First-principles data

Ti₄CN₃ (Cmmm, #65), +1.6% strain along the [001] axis, no transverse cell relaxation by MACE-MPA-0 (machine-learned potential) => E_strained − E_unstrained 3.946 meV atom⁻¹, longitudinal stress in uniaxial tension (+) or compression (−) 8.074 GPa
CoRuCu (I4mm) by DFT-PBE => density 10.10 g/cc, mean nearest-neighbour distance 2.503 Å, unit-cell edge length a 2.617 Å, unit-cell parameter c 10.73 Å, average Ru-site bond length (12 nearest neighbors) 2.593 Å
Cs₂AgAlBr₆ (Fm3̄m, #225) by DFT-PBE => modulus of rigidity (Hill average) 6.01 GPa, Hill-averaged Young's modulus 16.55 GPa, second-order elastic constant C11 25.99 GPa, second-order elastic constant C12 20.47 GPa, second-order elastic constant C44 10.06 GPa
fcc gold by DFT-PBEsol => density 19.21 g/cc, mean nearest-neighbour distance 2.888 Å, unit-cell edge length a 4.084 Å, average Au-site bond length (12 nearest neighbors) 2.888 Å [expt.: density = 19.3 g/cm³ (pure), a = 4.08 Å (fcc)]
ordered Zr₀.₂₅Ti₀.₇₅O₂ (P2/m, #10), -3% equibiaxial strain in (010), other strain components zero by DFT-PBEsol => low-frequency dielectric constant 178.9
Mo3VS8 (Pmm2), +1% biaxial strain in the (010) plane by PBE+D3(BJ) => longest V–neighbour distance in the first coordination sphere 2.360 Å, lattice strain Δd/d0 of the (010) planes -0.324 %
LiCuAsCl (Pmmn, #59), using the LiAgAsCl cell parameters by r²SCAN+SOC => mean density of states in a window of roughly ±0.2 eV centred on EF 0.249 states/eV per atom
ordered W₀.₅Mo₀.₅O₃ (Fm3̄m, #225) by DFT (r2SCAN) => unit-cell edge length a 7.601 Å, density 5.683 g/cc, mean nearest-neighbour distance 1.897 Å, shortest Mo nearest-neighbour distance 1.896 Å, longest Mo–neighbour distance in the first coordination sphere 1.896 Å
ordered Hf₀.₇₅Ti₀.₂₅N (I4/mmm, #139), biaxially strained by +1.2% in the (001) plane by PET-MAD-S 1.6 (machine-learned potential) => mean atomic volume 11.4 A^3/atom
MnNiZn₂Te₄ (Pmm2, #25) by PET-OMat-S (machine-learned potential) => B0 45 GPa
zirconium triselenide (P2₁/m, #11) by rev-vdW-DF2 => mean atomic volume 23.8 A^3/atom [expt.: volume = 23.74 Å³/atom (diffraction)]
Ni3Zn3Sn2 (Pmm2) by DFT-PBE => unit-cell edge length a 4.327 Å, b 5.713 Å, unit-cell parameter c 4.899 Å, density 8.359 g/cc, mean nearest-neighbour distance 2.565 Å, shortest Ni nearest-neighbour distance 2.487 Å
RuCoPtNi (Pmmm, #47), using the FeCoPtNi cell parameters by DFT-PBEsol => mean nearest-neighbour distance 2.548 Å, average Ru-site bond length (12 nearest neighbors) 2.570 Å
CsRbZrF₆ (P3̄m1, #164), ordered P3̄m1 structure with 100% unlike-atom pairs by PET-MAD-S 1.6 (machine-learned potential) => mean atomic volume 18.4 A^3/atom
Ca2PbH6 (P-3m1) by DFT-PBE (remark: doubtful) => mean density of states in a window of roughly ±0.2 eV centred on EF 0.054 states/eV per atom
MoReSe4 (P-6m2) by DFT (LDA) (remark: doubtful: it includes the strain energy of another functional's geometry) => E_form -0.40 eV per atom
In5AlP6 (P-4m2), at 6 GPa by vdW-DF (remark: doubtful: the result may owe much to the strain of another method's geometry) => average electron effective mass 0.34 m_e
hafnium germanate (P4̄m2, #115) by MACE-MPA-0 (machine-learned potential) => second-order elastic constant C11 271.9 GPa, second-order elastic constant C12 268.9 GPa, second-order elastic constant C13 64.12 GPa, second-order elastic constant C33 163.2 GPa, second-order elastic constant C44 -306.4 GPa
Li₃NbS₄ (P4̄3m, #215) by PET-OMat-S (machine-learned potential) => polycrystalline P-wave velocity 3.328 km/s, transverse acoustic velocity vT in polycrystalline form 1.877 km/s, Debye temperature derived from elastic moduli 204.3 K
TaNb₂C₃ (P3̄m1, #164), +1.6% equibiaxial strain in (0001), other strain components zero by DFT-PBE => mean nearest-neighbour distance 2.255 Å, shortest Nb nearest-neighbour distance 2.257 Å, longest Nb–neighbour distance in the first coordination sphere 2.276 Å
ZrHfSi2 (P21/m) by DFT-PBEsol => mean atomic volume 17.0 A^3/atom
NbTi3C4 (Pmmm), +1.2% biaxial strain in the (001) plane by DFT-PBEsol => calculated electronic band gap 0.00 eV
SnSSe (P3̄m1, #164) by PBE+D3(BJ) => mean atomic volume 23.0 A^3/atom
WSiC2 (R3m) by PET-OMAD-S (machine-learned potential) => E_form 0.28 eV per atom